Within DFT-r2SCAN, neutral nitrogen in an interstitial position (N_i) in C15 SrIr2 (24-atom cell, Sr-rich) is found to have a formation enthalpy of 0.2 eV.
Within DFT-PBE, a neutral nitrogen self-interstitial (N_i) in WMoN2 in P6_3/mmc (32-atom cell) (remark: doubtful: the average over energy may be far from the value at the Fermi level itself, and can even change the other way) is found to have a near-Fermi-level density of states (DOS, window half-width ≈ 0.4 eV) of 0.365 states/eV per atom.
Within DFT-r2SCAN, cubic perovskite CsCdBr3 is found to have a bulk modulus B of 30 GPa.
GaBAl2As2Sb2 in Cm was studied in rVV10 (remark: doubtful: it includes the strain energy of another functional's geometry), where its E_mix (ref. GaAlAsSb and BAlAsSb, both Cm) equals -27.33 meV atom⁻¹.
orthorhombic IrSi was studied in DFT-PBE, where its cell length a equals 5.570 Å, its b lattice parameter equals 3.269 Å, its unit-cell edge length c equals 6.308 Å, its D_calc equals 12.74 g/cm³, its average distance from each atom to its closest neighbor equals 2.422 Å and its minimum atomic pair distance r_min equals 2.422 Å. Experimentally, it has a = 5.558, b = 3.211, c = 6.273 Å (diffraction, on the paper's own axes) and a density of 13.1 g/cm³.
Within DFT-PBE, Lu4ScGaAl2O12 in R3 is found to have a hole effective mass (harmonic mean over directions) of 1.847 mₑ.
Pt3PdBi8 in R-3 was studied in DFT-PBEsol, where its near-Fermi-level density of states (DOS, window half-width ≈ 0.4 eV) equals 0.431 states/eV per atom.
A neutral B interstitial in MgCuSn in F-43m (24-atom cell, from the pure elements) was studied in PET-OMat-S (machine-learned potential), where its formation enthalpy equals 2.7 eV.
Within DFT-PBEsol, In2AlGaO6 in Cm is found to have an E_mix (ref. InGaO3 and InAlO3, both Cm) of -6.857 meV atom⁻¹.
Within DFT (LDA), tin-site bismuth (Bi_Sn) in ZrSnS2Se2 in P3m1 (1 in 4) (remark: doubtful: it includes the strain energy of another functional's geometry) is found to have a ΔE_sub of 1.1 eV.
the beta-Y2Si2O7 (110) surface in C2/m (10.7 Å film) was studied in DFT-PBEsol, where its average distance from each atom to its closest neighbor equals 1.737 Å, its distance between the top and bottom atomic planes of the slab equals 9.619 Å and its minimum atomic pair distance r_min equals 1.619 Å.
Within DFT-r2SCAN, the Ta2NbGe6 (001) surface in C222 (20.4 Å film) (remark: doubtful: it includes the strain energy of another functional's geometry) is found to have a surface energy σ of 1.9 J m⁻².
As substituting for Si in NiSi2 in Fm-3m (1 in 16) was studied in DFT-PBEsol, where its near-Fermi-level density of states (DOS, window half-width ≈ 0.4 eV) equals 0.288 states/eV per atom.
Within DFT-PBE, the InAlAsSb (11-20) surface in R3m (4.4 Å film) is found to have an average distance from each atom to its closest neighbor of 2.554 Å, a distance between the top and bottom atomic planes of the slab of 3.197 Å and a minimum atomic pair distance r_min of 2.429 Å.
Within DFT-PBE, orthorhombic PtSi in Pnma is found to have an E_f of -0.6 eV atom⁻¹. Experiment gives it a formation enthalpy of -120 kJ/mol (298.15 K).
the SrCa3O4 (010) surface in C2/m (8.6 Å film) was studied in rigid-ion Morse (force field), where its surface energy σ equals 1.3 J m⁻².
Within PBE+D3, a neutral magnesium-on-lanthanum antisite (Mg_La) (10-fold site) in La4MgOS6 in P6_3mc (24-atom cell, from the pure elements) (remark: doubtful: it includes the strain energy of another functional's geometry) is found to have a formation enthalpy of 4.2 eV.
Within PBEsol+D3(BJ), Ga5N2Sb2As in C2 (remark: doubtful: it includes the strain energy of another functional's geometry) is found to have an E_mix (ref. Ga5N2As3 and Ga5N2Sb3, both C2) of 14.46 meV atom⁻¹.
A (0001) film of Ce2O3 (about 12 Å thick, with Se for the outermost O) was studied in DFT-r2SCAN, where its near-Fermi-level density of states (DOS, window half-width ≈ 0.2 eV) equals 0.552 states/eV per atom, its DOS spin polarization near E_F equals 92.22 % and its maximum spin magnetic moment on a single atom equals 0.947 μB.
MgZr2O5 in Cmcm was studied in PW91 (remark: doubtful: it includes the strain energy of another functional's geometry), where its E_f equals -3.3 eV atom⁻¹.
The (100) surface of TiCoSi in Pnma (9.2 Å film) was studied in DFT-PBE, where its average distance from each atom to its closest neighbor equals 2.341 Å, its distance between the top and bottom atomic planes of the slab equals 8.835 Å and its minimum atomic pair distance r_min equals 2.194 Å.
Ga3AlSb4 in Cm was studied in AM05, where its calculated widest gap in the density of states around E_F equals 0.280 eV and its calculated energy gap between occupied and unoccupied states equals 0.280 eV.
A neutral phosphorus-on-nitrogen antisite (P_N) (site 1 of 5) in Al6N5P in P3m1 (36-atom cell, from the pure elements) was studied in PBE+D3(BJ) (remark: doubtful: it includes the strain energy of another functional's geometry), where its formation enthalpy equals 2.9 eV.
Within DFT-PBEsol, Ta2VC3 in Immm is found to have an E_f of -0.6 eV atom⁻¹.
A neutral magnesium vacancy defect (Vac_Mg) (site 2 of 2) in Mg2CdZnS4 in R3m (32-atom cell, from the pure elements) was studied in DFT-r2SCAN, where its formation enthalpy equals 6.2 eV.
Within DFT-PBEsol, the Tl2VCS (11-20) surface in P-6m2 (6.9 Å film) (remark: doubtful) is found to have a near-Fermi-level density of states (DOS, window half-width ≈ 0.2 eV) of 0.456 states/eV per atom and a DOS spin polarization near E_F of 56.92 %.
Within DFT-PBEsol, a neutral titanium vacancy defect (Vac_Ti) (15-fold site) in Ti5Sn3 in P6_3/mcm (32-atom cell) is found to have an average displacement of first-nearest-neighbor atoms away from the defect site of 0.004 Å and a largest displacement magnitude among host-lattice atoms of 0.302 Å.
Within optB86b-vdW, the WPb2 (0001) surface in P6_222 (7.6 Å film) is found to have a WF of 4.4 eV.
Within PBE+D3, the (100) surface of AgCuAs2S2 in Pmn21 (5.8 Å film) (remark: doubtful: it includes the strain energy of another functional's geometry) is found to have a surface energy σ of 0.5 J m⁻².
Within DFT (LDA), an isolated sheet of β-GaS (1 layer) (remark: doubtful: it includes the strain energy of another functional's geometry) is found to have an E_f of -0.7 eV atom⁻¹.
Within DFT-PBE, a film with its surfaces parallel to the (10-10) planes of Sr2MgH6 (about 9 Å thick (on the ordered crystal's own axes), with Br for the outermost H) is found to have a calculated electronic band gap of 2.2 eV.
Within vdW-DF-cx, a film with its surfaces parallel to the (100) planes of VO2 (about 11 Å thick, with S for the outermost O) is found to have a magnetization M of 0.3 μB/atom.